Calculated properties

DFT (r2SCAN) run on monoclinic CaMg9Ag3 (C2/m, #12) finished: compression modulus = 48 GPa
r2SCAN+rVV10 run on hexagonal yttrium monotelluride (YTe) (P63/mmc, #194) finished: compression modulus = 69 GPa [measured: YTe (Fm-3m): bulk modulus 67 GPa (powder, high-pressure energy-dispersive XRD)]
DFT (r2SCAN) run on tetragonal Ca2Ru2SnSi (P4mm, #99) finished: compression modulus = 64 GPa
r2SCAN+rVV10 run on triclinic C22H28MnN4O6 (P-1, #2) finished: compression modulus = 21 GPa
r2SCAN+rVV10 run on monoclinic Tl2Cu2Hf3Se8 (C2/m, #12) finished: compression modulus = 39 GPa
DFT (r2SCAN) run on monoclinic V32N3 (P2/m, #10) finished: compression modulus = 208 GPa
DFT (r2SCAN) run on tetragonal Sc4TiN4 (I4/m, #87) finished: compression modulus = 178 GPa
DFT (r2SCAN) run on rhombohedral AgCuF6 (R-3, #148) finished: compression modulus = 32 GPa
DFT (r2SCAN) run on monoclinic La2Co2Al2C (C2/m, #12) finished: compression modulus = 68 GPa
DFT (r2SCAN) run on rhombohedral Y2Ni7 finished: compression modulus = 150 GPa
DFT (r2SCAN) run on monoclinic La4CoCu2 (C2/m, #12) finished: compression modulus = 40 GPa
DFT (r2SCAN) run on Ti3B2 (P4/mbm) finished: compression modulus = 178 GPa
DFT (r2SCAN) run on trigonal Ba3Mg2Cu2P4 (P-3m1, #164) finished: compression modulus = 59 GPa
DFT (r2SCAN) run on orthorhombic KTb2CuS4 (Cmcm, #63) finished: compression modulus = 58 GPa
DFT (r2SCAN) run on monoclinic La6Rh3Au (P21/m, #11) finished: compression modulus = 46 GPa
DFT (r2SCAN) run on FeIr4ZnGa2 (P4/mmm) finished: compression modulus = 250 GPa